First-principles data

CaBi2O6 (space group P-31m), (0001) plane strained biaxially by -0.5%
functional: MACE-MPA-0 (machine-learned potential)
mean atomic volume: 15.3 Å^3/atom

HfAuAl (space group P6_3/mmc)
functional: PET-MAD-S 1.6 (machine-learned potential)
mean atomic volume: 17.8 Å^3/atom

Ga5NPAs3 (space group Cm)
functional: r²SCAN+D3(BJ)-ATM
mean atomic volume: 19.3 Å^3/atom

Zr5V (space group C2/m)
functional: DFT-r2SCAN
mean atomic volume: 21.5 Å^3/atom

Ca2InCuP2 (space group P-6m2)
functional: DFT-PBEsol
mean atomic volume: 20.9 Å^3/atom

Hf2ZrNi (space group P4/mmm)
functional: rSCAN
mean atomic volume: 18.9 Å^3/atom

SnSi3 (space group P3m1), -1% uniaxial strain along [0001]
functional: DFT-r2SCAN
mean atomic volume: 23.3 Å^3/atom

cubic zirconium(III) nitride, -3% axial strain in the [111] direction
functional: DFT (LDA)
mean atomic volume: 11.4 Å^3/atom
expt.: unstrained ZrN (Fm-3m): volume 11.99 Å³/atom (diffraction)

BiGaF6 (space group R-3)
functional: DFT-HSE06
mean atomic volume: 16.4 Å^3/atom

BaScAl (space group P4/nmm)
functional: HISS
mean atomic volume: 33.4 Å^3/atom

Zn3Sc2Os (space group P4/mmm)
functional: vdW-DF3-opt1
mean atomic volume: 16.1 Å^3/atom

GeHfO3 (space group R3m)
functional: SG4
mean atomic volume: 13.8 Å^3/atom

Ca2AsP3N8 (space group P1)
functional: BEEF-vdW
mean atomic volume: 12.5 Å^3/atom

GaAl5 (space group P-6m2)
functional: DFT-PBEsol
mean atomic volume: 16.5 Å^3/atom

CuAsS (space group P-3m1)
functional: DFT (LDA)
mean atomic volume: 18.5 Å^3/atom
expt.: CuAsS (Pnma): volume 19.37 Å³/atom (diffraction)

ScSbMn2O6 (space group R3)
functional: HISS
remark: not the ground state
mean atomic volume: 11.4 Å^3/atom